First-principles data

At the PET-OMat-S (machine-learned potential) level, lanthanum aluminum carbide (La3AlC) in Pm-3m shows a G_H of 34.77 GPa, a Young's modulus (Voigt–Reuss–Hill average) of 85.60 GPa, a C11 of 104.0 GPa, a C12 of 27.51 GPa, a C44 of 32.62 GPa and a ν_H of 0.231.

At the SevenNet-l3i5 (machine-learned potential) level, indium gallium arsenide (InGa2As3) in P63mc shows a G_H of 26.20 GPa, a Young's modulus (Voigt–Reuss–Hill average) of 67.27 GPa, a C11 of 87.56 GPa, a C12 of 34.02 GPa, a C13 of 31.92 GPa and a C33 of 96.24 GPa.

At the PET-OMAD-S (machine-learned potential) level, wurtzite InP in P63mc shows a G_H of 29.91 GPa, a Young's modulus (Voigt–Reuss–Hill average) of 77.56 GPa and a total energy per atom referenced to the zinc-blende (B3) structure of 3.19 meV per atom. In the lab, InP (F-43m) shows a shear modulus of 34.3 GPa (isotropic average of measured elastic constants) and a Young's modulus of 86 GPa.

According to DFT-r2SCAN, cubic perovskite GeTiO3 has a G_H of 92.31 GPa, a Young's modulus (Voigt–Reuss–Hill average) of 240.1 GPa, a C11 of 345.4 GPa, a C12 of 127.9 GPa and a C44 of 82.74 GPa.

According to SevenNet-l3i5 (machine-learned potential), MgZn4Se5 in R3m has a G_H of 18.72 GPa, a Young's modulus (Voigt–Reuss–Hill average) of 50.30 GPa, a C11 of 83.37 GPa, a C12 of 40.12 GPa, a C13 of 35.12 GPa and a C33 of 94.68 GPa.

According to SevenNet-0 (machine-learned potential), ThSbS in P4/nmm has a G_H of 27.56 GPa, a Young's modulus (Voigt–Reuss–Hill average) of 74.80 GPa, a C11 of 125.9 GPa, a C12 of 97.90 GPa, a C13 of 51.67 GPa and a C33 of 135.1 GPa.

According to DFT-PBE, magnesium cadmium gallium oxide (MgCdGa4O8) in F-43m has a G_H of 62.03 GPa, a Young's modulus (Voigt–Reuss–Hill average) of 164.5 GPa, a C11 of 204.2 GPa, a C12 of 134.4 GPa and a C44 of 91.14 GPa.

According to DFT-PBE, MnSe in I-4m2 has a G_H of 13.12 GPa, a Young's modulus (Voigt–Reuss–Hill average) of 36.10 GPa, a max. atomic spin moment m_s of 4.017 μ_B, a ν_H of 0.376, an isotropic aggregate V_P of 3.814 km s⁻¹ and a transverse sound velocity v_t of the polycrystalline aggregate of 1.699 km s⁻¹.

According to SevenNet-l3i5 (machine-learned potential), NbSe2F in P4/mmm has a G_H of 22.84 GPa, a Young's modulus (Voigt–Reuss–Hill average) of 62.22 GPa, a relative energy vs. the Amm2 polymorph of 29.57 meV per atom, a ν_H of 0.362, an isotropic aggregate V_P of 4.991 km s⁻¹ and a transverse sound velocity v_t of the polycrystalline aggregate of 2.319 km s⁻¹.

At the SevenNet-l3i5 (machine-learned potential) level, Sr2SbCl in P4/mmm shows a G_H of 10.81 GPa, a Young's modulus (Voigt–Reuss–Hill average) of 28.49 GPa, a C11 of 68.01 GPa, a C12 of 21.68 GPa, a C13 of 8.99 GPa and a C33 of 35.40 GPa.

According to DFT-PBE, Ge5C3 in P-43m has a G_H of 94.00 GPa, a Young's modulus (Voigt–Reuss–Hill average) of 225.3 GPa, a C11 of 219.8 GPa, a C12 of 76.80 GPa, a C44 of 112.9 GPa and a ν_H of 0.198.

At the SevenNet-l3i5 (machine-learned potential) level, L12 Pt3Pb in Pm-3m shows a G_H of 38.51 GPa, a Young's modulus (Voigt–Reuss–Hill average) of 107.4 GPa, a C11 of 214.8 GPa, a C12 of 147.8 GPa, a C44 of 42.26 GPa and a ν_H of 0.395.

According to MACE-MPA-0 (machine-learned potential), Be3CdS2Se2 in P3m1 (at 8 GPa) has a G_H of 27.89 GPa, a Young's modulus (Voigt–Reuss–Hill average) of 76.70 GPa, a C11 of 132.9 GPa, a C12 of 67.20 GPa, a C13 of 81.81 GPa and a C33 of 233.9 GPa.

At the SevenNet-0+D3(BJ) (machine-learned potential) level, cadmium monosulfide in P63mc (on the lattice of CdSe) shows a G_H of 17.34 GPa, a Young's modulus (Voigt–Reuss–Hill average) of 43.59 GPa, a C11 of 54.70 GPa, a C12 of 20.89 GPa, a C13 of 14.52 GPa and a C33 of 59.65 GPa. When unstrained CdS (B4 (α-ZnS type), P63mc) is measured, the C11 is 84.31 GPa (300 K). When unstrained CdS (P63mc) is measured, the Young's modulus is 45 GPa and the C13 is 47.9 GPa. When unstrained CdS (hexagonal, P63mc) is measured, the shear modulus is 15 GPa (293 K, polycrystal average from single-crystal data) and the C12 is 52.08 GPa (single crystal, 298 K). When unstrained CdS (wurtzite, P63mc) is measured, the C33 is 94.8 GPa.

According to PET-OMAD-S (machine-learned potential), Cs2Au2Br3Cl3 in Fmm2 has a G_H of 6.53 GPa, a Young's modulus (Voigt–Reuss–Hill average) of 17.07 GPa, a ν_H of 0.306, an isotropic aggregate V_P of 2.082 km s⁻¹, a transverse sound velocity v_t of the polycrystalline aggregate of 1.100 km s⁻¹ and a θ_D from elastic constants of 116.6 K.

At the DFT (LDA) level, tin silicide (SnSi7) in I-42m shows a G_H of 54.87 GPa, a Young's modulus (Voigt–Reuss–Hill average) of 135.4 GPa, a C11 of 139.8 GPa, a C12 of 57.00 GPa and a C13 of 57.53 GPa.

According to DFT-PBE, elemental silicon has a G_H of 62.58 GPa, a Young's modulus (Voigt–Reuss–Hill average) of 151.9 GPa, a C11 of 152.8 GPa, a C12 of 56.37 GPa and a C44 of 74.51 GPa. In experiments on it, the shear modulus is 66.2 GPa, the Young's modulus is 160 GPa (300 K, nominal value), the C11 is 165.7 GPa (diamond cubic, single crystal, 300 K, picosecond acoustics phonon imaging), the C12 is 63 GPa (single crystal) and the C44 is 79.6 GPa (diamond, single crystal, pure).

At the DFT-r2SCAN level, tiemannite (mercury(II) selenide) shows a G_H of 13.71 GPa, a Young's modulus (Voigt–Reuss–Hill average) of 37.69 GPa, a C11 of 59.37 GPa, a C12 of 45.15 GPa, a C44 of 21.24 GPa and a ν_H of 0.374. In the lab, it shows a shear modulus of 14.8 GPa (isotropic average of measured elastic constants), a C11 of 61 GPa (cubic), a C12 of 44 GPa (300 K), a C44 of 22.7 GPa (ultrasonic wave velocities) and a Poisson's ratio of 0.361 (isotropic average of measured elastic constants).

According to DFT-PBE, the Pd-Sn compound Pd3Sn in Pm-3m (on the lattice of Ti3Sn) (remark: doubtful: differences from other cells or methods may come from unequal k-meshes, smearings or other settings) has a G_H of 36.93 GPa, a Young's modulus (Voigt–Reuss–Hill average) of 96.84 GPa, a C11 of 127.0 GPa, a C12 of 64.67 GPa, a C44 of 41.38 GPa and a ν_H of 0.311.

According to r2SCAN+rVV10, Pb3SSeTe in P3m1 has a G_H of 29.65 GPa, a Young's modulus (Voigt–Reuss–Hill average) of 74.85 GPa, a C11 of 90.41 GPa, a C12 of 27.52 GPa and a C13 of 40.57 GPa.

According to PET-OMat-S (machine-learned potential), titanium indium nitride (TiInN2) in P4/mmm has a G_H of 90.97 GPa, a Young's modulus (Voigt–Reuss–Hill average) of 235.5 GPa, a C11 of 366.1 GPa, a C12 of 117.5 GPa, a C13 of 131.6 GPa and a C33 of 246.9 GPa.

According to DFT-PBEsol, cesium indium aluminum chloride (Cs2InAlCl6) in Fm-3m has a G_H of 8.86 GPa, a Young's modulus (Voigt–Reuss–Hill average) of 23.58 GPa, a C11 of 47.47 GPa, a C12 of 11.08 GPa and a C44 of 5.22 GPa.

According to MACE-MPA-0 (machine-learned potential), C40 CrSi2 in P6222 has a G_H of 138.7 GPa, a Young's modulus (Voigt–Reuss–Hill average) of 339.7 GPa, a C11 of 365.0 GPa, a C12 of 84.39 GPa, a C13 of 136.0 GPa and a C33 of 424.8 GPa. As measured, it has a shear modulus of 147 GPa, a Young's modulus of 354.6 GPa, a C11 of 372.2 GPa (single crystal), a C12 of 45.3 GPa (single crystal), a C13 of 82.6 GPa (single crystal) and a C33 of 385.2 GPa (single crystal).

According to GFN1-xTB (tight binding), rock-salt vanadium(III) nitride in Fm-3m has a G_H of 44.64 GPa, a Young's modulus (Voigt–Reuss–Hill average) of 122.7 GPa, a C11 of 215.6 GPa, a C12 of 136.9 GPa, a C44 of 48.59 GPa and a ν_H of 0.375. When it is measured, the shear modulus is 142 GPa (NaCl type) and the Young's modulus is 357 GPa (NaCl type). When VN (Fm-3m) is measured, the C12 is 135 GPa (film, line-focus acoustic microscopy) and the Poisson's ratio is 0.256 (film, VRH average of measured elastic constants). When VN (cubic, Fm-3m) is measured, the C11 is 537 GPa (epitaxial single-crystal film on MgO(001), 2.6 um thick, SAW velocity directional variation) and the C44 is 132 GPa (epitaxial single-crystal film on MgO(001), 2.6 um thick, SAW velocity directional variation).

At the SevenNet-0 (machine-learned potential) level, WMoN2 in Pmm2 shows a G_H of 90.12 GPa, a Young's modulus (Voigt–Reuss–Hill average) of 248.1 GPa, a ν_H of 0.376, an isotropic aggregate V_P of 6.087 km s⁻¹, a transverse sound velocity v_t of the polycrystalline aggregate of 2.710 km s⁻¹ and a θ_D from elastic constants of 416.9 K.

At the Stillinger-Weber (force field) level, Cd3HgSe2Te2 in Pmm2 shows a G_H of 21.95 GPa, a Young's modulus (Voigt–Reuss–Hill average) of 57.00 GPa, a ν_H of 0.298, an isotropic aggregate V_P of 3.450 km s⁻¹, a transverse sound velocity v_t of the polycrystalline aggregate of 1.849 km s⁻¹ and a θ_D from elastic constants of 196.3 K.

At the SevenNet-0 (machine-learned potential) level, Sb2Ga2PAs3 in Cm shows a G_H of 11.02 GPa, a Young's modulus (Voigt–Reuss–Hill average) of 30.63 GPa, a ν_H of 0.390, an isotropic aggregate V_P of 3.425 km s⁻¹, a transverse sound velocity v_t of the polycrystalline aggregate of 1.453 km s⁻¹ and a θ_D from elastic constants of 166.3 K.

According to DFT-PBE, indium gallium antimonide (In2GaSb3) in I-4m2 (remark: doubtful) has a G_H of 20.44 GPa, a Young's modulus (Voigt–Reuss–Hill average) of 52.19 GPa, a C11 of 68.05 GPa, a C12 of 19.29 GPa, a C13 of 29.00 GPa and a C33 of 59.75 GPa.

At the PET-MAD-S 1.6 (machine-learned potential) level, yttrium indium nitride (YIn4N5) in R-3m shows a G_H of 99.41 GPa, a Young's modulus (Voigt–Reuss–Hill average) of 251.6 GPa, a C11 of 334.1 GPa, a C12 of 113.3 GPa, a C13 of 92.83 GPa and a C33 of 341.2 GPa.

According to DFT-r2SCAN, rock-salt PbSe in Fm-3m has a G_H of 30.51 GPa, a Young's modulus (Voigt–Reuss–Hill average) of 76.97 GPa, a C11 of 134.0 GPa, a C12 of 13.65 GPa and a C44 of 18.66 GPa. In the lab, PbSe (Fm-3m) shows a shear modulus of 25.9 GPa (clausthalite), a Young's modulus of 66.9 GPa (clausthalite), a C11 of 117.8 GPa (cubic, single crystal, 298 K), a C12 of 19 GPa (cubic) and a C44 of 15.91 GPa (298 K).

According to MACE-MPA-0 (machine-learned potential), Al5Ga5C6P2 in P3m1 has a G_H of 50.17 GPa, a Young's modulus (Voigt–Reuss–Hill average) of 133.2 GPa, a C11 of 186.1 GPa, a C12 of 96.39 GPa, a C13 of 86.86 GPa and a C33 of 251.0 GPa.

According to CHGNet 0.3.0 (machine-learned potential), the Ca-Cu compound CaCu5 in P6/mmm has a G_H of 31.58 GPa, a Young's modulus (Voigt–Reuss–Hill average) of 84.38 GPa, a C11 of 123.8 GPa, a C12 of 62.06 GPa, a C13 of 65.52 GPa and a C33 of 140.4 GPa.